DFT results

formula & symmetry & case & theory & result & observed \\
\hline
Li$_7$MgCu$_4$Ge$_3$Si & P-42m & - & r²SCAN+rVV10 & optical transmission window width above the lowest-energy plasmon 0.46 eV; spectral width of the hyperbolic region 0.00 eV; C* (CIE L*C*h) 55; CIE 1976 lightness (L*) 47; a* 48; b* color value (+ yellow, − blue) -26 & - \\
TaAs$_4$ & C2/c & - & r²SCAN+rVV10 & bulk modulus B$_0$ 98 GPa & - \\
K3SbTe3 & P213 & - & HSE06 & calculated E$_g$ 2.40 eV & - \\
Ca$_6$As$_2$Se$_3$ & C2/m & - & r²SCAN+rVV10 & V/N 29.1 A^3/atom & - \\
Tm$_2$CuFeO$_6$ & P2$_1$/c & - & r²SCAN+U with independent particles and r²SCAN+U's gap & difference in optical absorption threshold between polarizations 0.33 eV; ion-clamped dielectric constant within the independent-particle approximation (IPA) 11.84; α(589 nm) 8.53 per μm; photovoltaic efficiency limit for an absorber thickness of 50 nm 4.9 % & - \\
LuRh$_2$In & Fm-3m & - & r²SCAN & E$_f$ -0.88 eV/atom & - \\
TiSi$_2$O$_6$ & C2/c & - & Boltzmann equation in r²SCAN & Wigner coherence term as a fraction of the total lattice thermal conductivity at room temperature (r2SCAN, Boltzmann transport) 4.26 %; r2SCAN Boltzmann-transport lattice thermal conductivity anisotropy (highest/lowest direction) at room temperature 1.60; κ$_{lat}$ along the lowest-conductivity axis (T = 300 K, BTE, r²SCAN) 8.83 W/(m K); mean ratio of phonon line width to phonon frequency at room temperature (DFT-BTE, r2SCAN) 1.19 %; directionally averaged lattice thermal conductivity κ$_L$ at room temperature from the r2SCAN phonon BTE 10.67 W/(m K); isotropically averaged lattice contribution to the thermal conductivity for a crystallite size of 20 nm at room temperature (DFT, r2SCAN) 4.7 W/(m K) & - \\
Al$_2$SiO$_5$ & Imm2 & - & r²SCAN & calculated E$_g$ 6.20 eV & Al2SiO5 (Pnma): band gap 9.1 eV (single crystal, XPS valence edge plus core-level electron energy loss onset) \\
chalcopyrite CuBS$_2$ & - & temperature: 300 & Boltzmann equation in the hybrid HSE06 & Tr(κ$_{ph}$)/3 at room temperature at the HSE06 level 10.8 W/(m K); lattice thermal conductivity along the least conductive direction at room temperature (BTE, HSE06) 10.19 W/(m K); κ$_L$,max/κ$_L$,min at room temperature (HSE06, BTE) 1.17; average phonon linewidth as a percentage of frequency at room temperature from a BTE calculation at the HSE06 level 1.78 %; κ$_C$/(κ$_P$ + κ$_C$) at room temperature (phonon BTE, HSE06) 2.18 % & - \\
BaTiHO$_2$ & P4/mbm & - & r²SCAN & magnetic moment per atom 0.00 μB per atom & - \\
HfNb$_2$Bi & P4$_2$/mmc & - & r²SCAN+rVV10 & volumetric mass density 11.92 g/cc; energy above the convex hull of competing phases 101 meV per atom; cohesive energy (E$_{coh}$) 5.72 eV/atom; density of states at the Fermi energy 0.83 per eV per atom & - \\
InAlSb$_2$ & I-42d & temperature: 300, carriers: electrons, doping: 19 & r²SCAN & Fröhlich scattering fraction for electrons in the impurity-free crystal at room temperature 87 %; polar optical phonon scattering rate of electrons in the pure crystal at room temperature 5.3 per ps; conduction-band deformation potential 6.0 eV; ε$_∞$ used in AMSET 12.0 & - \\